rhombohedral Cr₂Te₃ (#148)
functional: PBEsol
net moment: 0.02 μB/atom
measured: CrTe1.5 (alloy, P-31c): saturation moment per atom 0.72 μB (5 K, magnetisation isotherm)

tetragonal NbFeCa₂O₆ (#123)
functional: PBEsol
density of states within about 0.2 eV of the Fermi level: 0.291 states/eV per atom
spin polarisation near the Fermi level: -53.12 %
largest spin moment on one atom: 2.247 μB

hexagonal Fe₃LaSi₂ (#191), +1.2% (0001) biaxial strain
functional: rSCAN
net moment: 0.00 μB/atom

WCu₂S₂Se₂, freestanding sheet, biaxially strained in plane by -0.8%
functional: PW91
mean electron mass: 1.13 m_e

purple plague (AuAl2) (Fm-3m)
functional: MS2
volume: 18.1 Å³/atom
measured: volume 18.00 Å³/atom (diffraction)

trigonal TaSSe (#156)
functional: PBE+D3(BJ)
remark: without LO-TO splitting
top optical phonon: 357 cm-1

cubic RuHfSnPbO₆ (#216)
functional: PBE
remark: doubtful: the average over energy may be far from the value at the Fermi level itself, and can even change the other way
spin polarisation near the Fermi level: -84.41 %

trigonal Hg₃Zn₃Se₂Te₄ (#156)
functional: PBE+D3(BJ)
remark: doubtful: it includes the strain energy of another functional's geometry
energy of formation: -0.24 eV/atom